First-principles data

Within PBEsol, ordered Ga₀.₈Al₀.₂Sb (I-4) is found to have a V/N of 28.7 Å³ per atom. half-Heusler TiNiSi was studied in PBE, where its V/N equals 14.4 Å³ per atom. In the lab, TiNiSi (Pnma) shows a volume of 13.19 Å³/atom (diffraction). Within PBEsol, ordered Ge₀.₅Si₀.₅O₂ (Cmmm) (under biaxial strain of -1% in the (100) plane) is found to have a maximum distance from Si to its first-shell neighbors of 1.803 Å and a perpendicular strain ε_⊥ along the (100) normal of 0.373 %. rubidium nickel tribromide (RbNiBr₃) (P6₃/mmc) was studied in PBEsol+U, where its maximum spin magnetic moment on a single atom equals 1.600 Bohr magnetons. Within PET-OMat-S (machine-learned potential), Li7TaO6 (R3) is found to have a V/N of 9.4 Å³ per atom. Within r2SCAN, Mg₄Si₃GeN₈ (P1) is found to have a mass per unit volume of 3.501 g/cc, an average nearest-neighbor distance ⟨d_NN⟩ of 1.829 Å, an a of 5.027 Å, a cell length b of 5.325 Å, a unit-cell parameter c of 6.488 Å and an average nearest-neighbor distance at the 4-coordinate Mg site of 2.087 Å. Li2GeTeO6 (R3) (-0.5% biaxial strain in the (11-20) plane) was studied in GLLB-SC (remark: doubtful), where its directionally averaged hole effective mass (harmonic mean) equals 2.354 m₀. Within PBEsol, Ruddlesden–Popper Sr3V2O7 (I4/mmm) is found to have an a of 3.795 Å, a unit-cell parameter c of 20.19 Å, a mass per unit volume of 5.444 g/cc, an average nearest-neighbor distance ⟨d_NN⟩ of 2.073 Å, a minimum first-shell distance around V of 1.898 Å and a maximum distance from V to its first-shell neighbors of 1.974 Å. As measured, Sr3V2O7 (I4/mmm) has a = 3.839, c = 20.262 Å (single crystal, single-crystal diffraction).